{"compound": "orthorhombic BiCrO4", "space_group": "Cmcm", "method": "r2SCAN+U", "remark": "has imaginary modes; without LO-TO splitting", "highest phonon wavenumber at q = 0 (without LO–TO splitting) [cm⁻¹]": 857}
{"compound": "galena (PbS)", "space_group": "Fm-3m", "method": "r2SCAN+rVV10", "remark": "without LO-TO splitting", "highest phonon wavenumber at q = 0 (without LO–TO splitting) [cm⁻¹]": 61, "measured": "highest zone-centre phonon 65.04 cm⁻¹ (300 K, zone-centre TO phonon)"}
{"compound": "MnTa2O6", "space_group": "P42/mnm", "method": "r2SCAN+U", "remark": "without LO-TO splitting", "highest phonon wavenumber at q = 0 (without LO–TO splitting) [cm⁻¹]": 882}
{"compound": "monoclinic Ge2P2S6", "space_group": "P21/c", "method": "r2SCAN meta-GGA", "remark": "without LO-TO splitting", "highest phonon wavenumber at q = 0 (without LO–TO splitting) [cm⁻¹]": 587}